crystal  space group  system  functional  remark  highest-frequency Γ mode without LO–TO splitting [cm⁻¹]  experiment
IrCo2Ni  P4/mmm, No. 123  under 16 GPa pressure  MACE-MPA-0 (machine-learned potential)  without LO-TO splitting  264  -
Al2TeSe  P63mc, No. 186  -  LDA  without LO-TO splitting  447  -
Al2PSb  R3m, No. 160  -  GGA-PBE  without LO-TO splitting  404  -
NaLaTi2O6  P4/mmm, No. 123  -  MACE-MPA-0 (machine-learned potential)  without LO-TO splitting  781  -
Nb2Ni3Ag  R-3m, No. 166  -  PET-OMat-S (machine-learned potential)  without LO-TO splitting  360  -
MgZn2S3  P3m1, No. 156  -  PET-OMAD-S+D3(BJ) (machine-learned potential)  without LO-TO splitting  394  -
Li2PdO2  Immm, No. 71  (100) plane strained biaxially by +1%  PET-OMat-S (machine-learned potential)  without LO-TO splitting  565  -
Al2AsSb  R3m, No. 160  -4.5% [0001] uniaxial strain  GGA-PBE  without LO-TO splitting  366  -
FePd2Pt  Pmmm, No. 47  -  PET-OMat-S (machine-learned potential)  without LO-TO splitting  229  -
KCuCrN2  P-4m2, No. 115  -  PET-OMat-S (machine-learned potential)  without LO-TO splitting  516  -
Zn3S2Te  I-4m2, No. 119  (001) plane strained biaxially by -4.5%  SevenNet-0 (machine-learned potential)  without LO-TO splitting  288  -
Sn2Si3Ge5  I-4m2  -  GFN1-xTB (tight binding)  without LO-TO splitting  338  -
InSbSeTe2  -  nanosheet, constrained to the BiSbSeTe2 lattice  GGA-PBE  without LO-TO splitting  174  -
β-Sn3N4  P63/m  -  GGA-PBEsol  without LO-TO splitting  761  -
PbCaHf2O6  P4/mmm, No. 123  -  MACE-MPA-0+D3(BJ) (machine-learned potential)  without LO-TO splitting  834  -
GaP  -  -  PBE+D3  without LO-TO splitting  351  highest zone-centre phonon 364.2 cm⁻¹ (far-infrared ellipsometry)
GaB2As3  Imm2  +1% biaxial strain in the (001) plane  PET-OMat-S (machine-learned potential)  without LO-TO splitting  612  -
L10 AuAg  P4/mmm  +0.5% biaxial strain in the (100) plane  SevenNet-l3i5 (machine-learned potential)  without LO-TO splitting  148  -
Cd2PI  R3m, No. 160  -  PET-OMat-S+D3(BJ) (machine-learned potential)  without LO-TO splitting  305  -
YGa3N4  Cmmm, No. 65  -  MACE-MPA-0 (machine-learned potential)  without LO-TO splitting  633  -
AgCl  P63mc  -  GGA-PBEsol  without LO-TO splitting  211  AgCl (Fm-3m): highest zone-centre phonon 105 cm⁻¹ (290 K, far-infrared reflection)
TaNb3S8  P2/m, No. 10  -  SevenNet-0 (machine-learned potential)  without LO-TO splitting  423  -
BaSrZr2Se6  P-6m2, No. 187  -  SevenNet-0 (machine-learned potential)  without LO-TO splitting  257  -
TiNbO4  P-4m2, No. 115  -  SevenNet-l3i5 (machine-learned potential)  without LO-TO splitting  568  -
Al2NP  R3m, No. 160  -  GGA-PBEsol  without LO-TO splitting  639  -
rock-salt HfN  Fm-3m, No. 225  (001) plane strained biaxially by -1.5%  PET-OMat-S (machine-learned potential)  without LO-TO splitting  515  -
AuBr  P42/ncm  -1.6% biaxial strain in the (001) plane  PBE+D3(BJ)  without LO-TO splitting  239  -
wurtzite MgSe  P63mc  -  GGA-PBEsol  without LO-TO splitting  289  -
WSe2  -  nanosheet  PET-OMAD-S (machine-learned potential)  without LO-TO splitting  306  -
zinc-blende SiGe  -  (001) plane strained biaxially by +0.5%  GFN1-xTB (tight binding)  without LO-TO splitting  329  Si0.5Ge0.5 (diamond-type random alloy, Fd-3m): highest zone-centre phonon 490 cm⁻¹ (film, 300 K, Raman scattering)
antifluorite Na2S  Fm-3m  +1.6% biaxial strain in the (001) plane  GGA-PBE  without LO-TO splitting  189  -
MgHgSeTe  R3m  -  SevenNet-0 (machine-learned potential)  without LO-TO splitting  228  -